TiO2(B) (#12) (+1.5% (001) biaxial strain) was studied in PET-OMat-S (machine-learned potential), where its V/N equals 12.4 Å³/atom. Experimentally, unstrained TiO2 (P42/mnm) has a volume of 10.40 Å³/atom (diffraction).
MoRuGe2 (P21) was studied in LDA, where its V/N equals 14.4 Å³/atom.
CuBr-IV was studied in LDA, where its V/N equals 19.8 Å³/atom. Experimentally, CuBr (F-43m) has a volume of 23.03 Å³/atom (diffraction).
Within MACE-MPA-0 (machine-learned potential), LuTiSO6 (#149) is found to have a V/N of 10.8 Å³/atom.
Pb4C3Ge (#115) was studied in r²SCAN, where its V/N equals 21.8 Å³/atom.
ordered MoSe1.5Te0.5 (#156) was studied in PBE+D3(BJ), where its V/N equals 20.8 Å³/atom.
Within rev-vdW-DF2, B2NSb (P3m1) is found to have a V/N of 13.7 Å³/atom.
Bi2Ru2O7 pyrochlore (-0.5% (110) biaxial strain) was studied in MACE-MPA-0+D3(BJ) (machine-learned potential), where its V/N equals 12.6 Å³/atom.